DFT results

PtZn7 (space group Fm-3m) | PBEsol+SOC | electronic DOS in a window of about ±0.2 eV centered on the Fermi energy: 0.242 states/eV per atom
Pb2ZnWO6 (space group Fm-3m) | GGA-PBEsol | mass density: 9.933 g/cm^3 | average nearest-neighbor distance ⟨dNN⟩: 2.117 Å | cell parameter a: 7.979 Å | average of the 12 shortest interatomic distances from the Pb site: 2.822 Å
AgNiI4 (space group C2), +4.5% shear strain between [010] and [100] | LDA | net magnetization: 0.00 μB/atom
L12 TiPd3, -1.2% biaxial strain in the (111) plane | SevenNet-l3i5 (machine-learned potential) | V/N: 15.0 Å³ per atom; vs experimental value: unstrained TiPd3 (Pm-3m): volume = 13.94 Å³/atom (diffraction)
C6H6N4O2 (space group P-1), -1.5% biaxial strain in the (001) plane | r²SCAN | theoretical bandgap: 2.67 eV
Ir4In3Sn3 (space group P2/m) | LDA (VWN) | theoretical bandgap: 0.00 eV
MgVPO6 (space group Cm) | MVS | theoretical bandgap: 2.67 eV
Sr5O4Se (space group C2/m) | HSE06 | mass density: 4.709 g/cm^3 | average nearest-neighbor distance ⟨dNN⟩: 2.574 Å | cell parameter a: 12.35 Å | unit-cell parameter b: 3.748 Å | c: 9.886 Å | lattice angle β of the conventional cell: 116.4 deg
NbCo3Ti2 (space group P4/mmm) | MS2 | electronic DOS in a window of about ±0.2 eV centered on the Fermi energy: 0.876 states/eV per atom
CsNa2AsSe4 (space group I-42m) | HSE06 | V/N: 32.6 Å³ per atom
HfIrAg (space group Cmcm) | GGA-PBEsol | Debye temperature from elastic constants: 251.2 K
BaMnOsO6 (space group P312), -1.5% biaxial strain in the (0001) plane | r2SCAN-L | largest local magnetic moment (spin contribution): 2.694 μB